Calculated properties

| crystal | space group | case | experimental value | functional | result |
|---|---|---|---|---|---|
| LaRhSi3 | I4mm | Ga substituting for Si (5-fold site), 1 in 15 | - | GGA-PBEsol | lattice parameter along the a axis 4.242 Å; unit-cell parameter c 9.846 Å; average distance from the dopant site to its 5 nearest neighbors 2.625 Å; relative change in volume per atom 0.684 % |
| corundum-type diindium trioxide | - | - | a = 5.483, c = 14.493 Å (powder XRD), density = 7.31 g/cm³ (rhombohedral) | GGA-PBEsol | lattice parameter along the a axis 5.518 Å; unit-cell parameter c 14.55 Å; mass per unit volume 7.209 g/cm^3; mean distance to the closest neighbouring atom 2.133 Å; closest atom–atom distance 2.133 Å |
| TiMoS4 | P-6m2 | Sb substituting for S (next to 3 Mo), 1 in 16 | - | r²SCAN+D3(BJ) | lattice parameter along the a axis 3.276 Å; unit-cell parameter c 11.95 Å; average distance from the dopant site to its 3 nearest neighbors 2.754 Å; relative change in volume per atom 0.424 % |
| C15 SrPd2 | - | silver atom occupying a palladium lattice site, substitution level 1/16 | - | GGA-PBEsol | lattice parameter along the a axis 7.808 Å; average distance from the dopant site to its 6 nearest neighbors 2.763 Å; relative change in volume per atom 1.018 % |
| rhombohedral Ga6As5Sb | #146 | germanium atom occupying a gallium lattice site (site 3 of 4), substitution level 1/12 | - | GGA-PBEsol | lattice parameter along the a axis 7.033 Å; unit-cell parameter c 20.02 Å; average distance from the dopant site to its 4 nearest neighbors 2.556 Å; relative change in volume per atom 0.939 % |
| InGaN2 | Pmn21 | - | - | GGA-PBE | lattice parameter along the a axis 3.387 Å; length of lattice vector b 5.945 Å; unit-cell parameter c 5.479 Å; mass per unit volume 6.398 g/cm^3; mean distance to the closest neighbouring atom 2.013 Å; closest atom–atom distance 1.949 Å |
| intermetallic Pt2Pd3 | - | slab cut parallel to the (100) plane, film thickness ~8 Å, {211}-oriented with respect to the parent cubic axes | - | GGA-PBE | lattice parameter along the a axis 2.789 Å; length of lattice vector b 6.852 Å; mean distance to the closest neighbouring atom 2.709 Å; out-of-plane distance between the outermost atoms 7.003 Å |
| orthorhombic titanium platinum palladium silicide (Ti2PtPdSi2) | #31 | - | - | r2SCAN meta-GGA | lattice parameter along the a axis 3.785 Å; length of lattice vector b 6.346 Å; unit-cell parameter c 7.366 Å; mass per unit volume 8.511 g/cm^3; mean distance to the closest neighbouring atom 2.479 Å; closest atom–atom distance 2.396 Å |